Calculated properties

We ran PBEsol on the (0 0 1) facet of In2SnO5 in #63 (5.2 Å film) and found that its ionization energy is 5.68 eV. When SrBi2O6 (P-31m) is measured, the optical gap is 1.93 eV (diffuse reflectance). When SrBi2O6 in #162 is calculated with HSE06, the calculated band gap is 2.71 eV. When the (0 0 1) facet of CaMgGe in #62 (8.3 Å film) is calculated with HSE06, the calculated direct gap Eg,dir is 0.322 eV. We ran r2SCAN on a neutral Ba vacancy defect (VBa) (next to 4 Br and 2 Ge) in Ba4GeBr4 in #12 (27-atom cell) and found that its calculated maximum gap around the Fermi energy is 0.766 eV and its calculated HOMO-LUMO gap is 0.279 eV. When the (1 0 0) facet of Hf2NiZnN in #129 (13.6 Å film) is calculated with HSE06 (remark: doubtful: it includes the strain energy of another functional's geometry), the surface formation energy is 1.58 J m-2. When the (110) surface of Mn2FeGe in F-43m (10.0 Å film) is calculated with PBEsol (remark: doubtful), the work function Φ is 4.73 eV. When the (110) surface of Ag2CuAl in P4mm (6.4 Å film) is calculated with HSE06, the calculated band gap is 0.00 eV. When the (0 1 0) facet of MnSnSb2O8 in #65 (6.8 Å film) is calculated with HSE06 (remark: not the ground state), the ionization energy is 6.86 eV. We ran r2SCAN on N substituting for O (site 2 of 8) in SnGeSi2O8 in Pm (6.25% N) and found that its total magnetic moment per cell is 0.999 Bohr magnetons. We ran r2SCAN on Zn substituting for Au in RhPt6Au in P4/mmm (1 in 4) and found that its substitution energy is -1.68 eV. We ran r2SCAN on a neutral Pd-on-Mg antisite in MgPd5Ga in P4/mmm (28-atom cell) and found that its mean density of states in a window of roughly ±0.4 eV centred on EF is 0.658 states/eV per atom. When the (10-10) facet of MgCu5 in #155 (3.9 Å film) is calculated with r2SCAN+rVV10, the surface formation energy is 1.76 J m-2. When a (100) film of RuCuAl4 (about 12 Å thick, with Ni for the outermost Al) is calculated with r2SCAN, the calculated band gap is 0.00 eV. We ran r2SCAN+SOC on a neutral C vacancy defect (VC) (next to 3 Hf and 3 Sc) in Sc3HfSn2C2 in #156 (32-atom cell, from the pure elements) (remark: doubtful: it includes the strain energy of another functional's geometry) and found that its defect formation enthalpy ΔHf is 3.16 eV. We ran LDA on the (1 0 1) facet of Au8Al in #139 (10.8 Å film) and found that its work function Φ is 5.36 eV. We ran EV93 on the (1 0 0) facet of PdCuIn4 in #97 (13.2 Å film) and found that its mean density of states in a window of roughly ±0.2 eV centred on EF is 0.452 states/eV per atom. When Al incorporated on the Ge sublattice (AlGe) in HfGeS in #129 (1 in 8) is calculated with SevenNet-l3i5 (machine-learned potential), the substitution energy is 0.11 eV. We ran TM on the (110) surface of MgYPt2 in P4/mmm (4.9 Å film) (remark: doubtful) and found that its work function Φ is 3.69 eV. When a neutral S vacancy defect (VS) (site 3 of 5) in a sheet of Hf2TiS5Se (27-atom cell) is calculated with PBEsol (remark: doubtful: the moment doesn't fit the electron count, so bands are partly filled on this k-mesh), the total magnetic moment per cell is 1 Bohr magnetons and the max. atomic spin moment ms is 0.222 Bohr magnetons. When a (100) film of NbPt6Ni2 (about 11 Å thick (on the ordered crystal's own axes)) is calculated with r2SCAN, the mean density of states in a window of roughly ±0.2 eV centred on EF is 0.842 states/eV per atom. When a neutral C vacancy defect (VC) in cubic Ti2C (24-atom cell, Ti-rich) is calculated with r2SCAN, the defect formation enthalpy ΔHf is 0.97 eV. We ran HSE12s on the (0 1 0) facet of PdAg4Sn in #12 (4.3 Å film) (remark: doubtful) and found that its mean density of states in a window of roughly ±0.2 eV centred on EF is 0.160 states/eV per atom. We ran PET-OMat-S (machine-learned potential) on vanadium incorporated on the Zr sublattice in ZrTi2NiSi4 in #6 (1 in 4) and found that its substitution energy is 1.22 eV. We ran MACE-MPA-0 (machine-learned potential) on Ba4TeI4 in #12 and found that its mean atomic volume is 48.8 A^3/atom. In the lab, TiO2 (rutile, P42/mnm) shows an electron affinity of 4 eV (single crystal, derived from Au barrier height, assuming effective mass 9 m0, Au Schottky barrier). When the (0 1 0) facet of brookite (TiO2) (9.2 Å film) is calculated with HSE06, the EA is 4.81 eV. We ran HSE06 on the (0 0 1) facet of RhTaO4 in #13 (7.7 Å film) and found that its mean NN distance is 1.914 angstrom, its geometric slab thickness excluding atomic radii is 6.709 angstrom and its shortest interatomic distance is 1.832 angstrom. When TaMoRuPt in #47 is calculated with PBEsol, the mean density of states in a window of roughly ±0.4 eV centred on EF is 0.751 states/eV per atom. As measured, MgGeO3 (Pbca) has an optical gap of 5.68 eV (polycrystal, 295 K, diffuse reflectance). When ilmenite-type MgGeO3 is calculated with HSE06, the calculated band gap is 6.02 eV. When the (10-10) facet of Ta5Mo in #164 (8.0 Å film) is calculated with PBEsol, the calculated band gap is 0.00 eV. When the (11-20) facet of Zr4GaSnC2 in #187 (6.6 Å film) is calculated with PBEsol, the surface formation energy is 2.13 J m-2. When FeCo2NiB4 in #6 is calculated with r2SCAN, the mean density of states in a window of roughly ±0.4 eV centred on EF is 0.343 states/eV per atom. We ran PBEsol on Y4PtIn3 in #123 and found that its mean atomic volume is 24.3 A^3/atom.